Computed values

Q: What does DD-RSH-CAM with spin-orbit coupling give for sulvanite-type copper tantalum selenide?
A: The calculated excess of the least direct gap over the band gap by DD-RSH-CAM is 0.62 eV.

Q: What does r2SCAN give for Cs24O48Pr7Sb16Y (P-3m1)?
A: The density is 5.20 g/cm³ and the energy above competing phases is 0 meV/atom.

Q: What does r2SCAN give for Ge4O9Sn (C2)?
A: The density is 5.13 g/cm³, the energy above competing phases is 73 meV/atom and the cohesive energy is 4.86 eV/atom.

Task: estimate the r2SCAN+rVV10 result for Ca5N6Si2 (C2/c).
Answer: magnetic moment 0.00 μB per atom

Task: estimate the HSE06 result for Ba2O6TeZn (C2/m).
Answer: calculated least direct gap 3.85 eV and calculated band gap with spin-orbit coupling 3.86 eV
Experiment gives Ba2O6TeZn (12-layer polytype, R-3m) a band gap of 3.52 eV (powder, UV-visible absorption).

Q: What does r2SCAN+rVV10 give for a (10-1) slab of titanium(IV) nitrate (P2_1/c)?
A: The surface energy is 0.16 J/m².

Task: estimate the r2SCAN result for a (331) slab of IrSiV6 (F4_132).
Answer: surface energy 3.14 J/m²

Q: What does PBEsol give for Si2Ti2W (P4/mbm)?
A: The shear modulus is 125 GPa and the Young's modulus is 308 GPa.

Q: What does r2SCAN give for a (10-10) slab of CaZn5 (P6/mmm) (remark: on the CaZn side of (10−10), C next to Zn, H to Ca and Zn)?
A: The energy of CH4's fragments side by side in r2SCAN is -0.12 eV.

Task: estimate the r2SCAN result for a (100) slab of Pt3Sc2Si2 (Pbam).
Answer: surface energy 1.83 J/m²

Task: estimate the r2SCAN result for Al3BC3 (P63cm).
Answer: volume 11.4 Å³ per atom

Q: What does r2SCAN+rVV10 give for a (331) slab of Li2PtSb (F-43m)?
A: The surface energy is 0.91 J/m².

Task: estimate the HSE06 result for Ti3GeO7 (P21/m).
Answer: calculated band gap 3.01 eV

Task: estimate the r2SCAN result for the (001) surface of La2GeS (I41/amd).
Answer: surface energy 0.64 J/m²

Task: estimate the r2SCAN result for Va_Pr (q = 0) in Ir2MgPr2 (Immm) (remark: 4f moments left out).
Answer: change of the net moment by a vacancy 0.00 μB

Q: What does r2SCAN give for AlBa2Si (Amm2)?
A: The formation energy is -0.39 eV per atom.

Task: estimate the r2SCAN result for a (103) slab of CuKSn3 (I4mm).
Answer: surface energy 0.47 J/m²

Q: What does r2SCAN give for a dilute Os solute in Ta5Ru6Rh (Immm)?
A: The heat of solution of Os is -0.29 eV, the heat of solution of Os at saturation is -0.05 eV and the change of volume by one atom of Os is 0.4 Å³.

Task: estimate the r2SCAN result for BeO3Zn2 (Imm2).
Answer: shear modulus 65 GPa and Young's modulus 174 GPa

Task: estimate the PBEsol result for AcGa2Mg (Pnma).
Answer: volume 24.5 Å³ per atom

Q: What does r2SCAN give for the (10-1) surface of Mn3Ga2Al2 (C2/m)?
A: The surface energy is 1.39 J/m².

Q: What does r2SCAN give for Ca2Zn3Ga (Cm)?
A: The volume is 20.7 Å³ per atom.

Q: What does HSE06 give for Ag2CdSiSe4 (Pmn21)?
A: The volume is 25.9 Å³ per atom.

Task: estimate the a learned potential, on slabs that it relaxed and DFT didn't result for Bi2OSr3 (Pbam).
Answer: mean surface energy of the equilibrium shape, from slabs that a learned potential relaxed and DFT didn't 0.626 J/m², share of the equilibrium shape on its main form of face, from slabs that a learned potential relaxed and DFT didn't 26 %, flatness of the equilibrium shape, from slabs that a learned potential relaxed and DFT didn't 1.11, elongation of the equilibrium shape, from slabs that a learned potential relaxed and DFT didn't 1.12 and sphericity of the equilibrium shape, from slabs that a learned potential relaxed and DFT didn't 0.95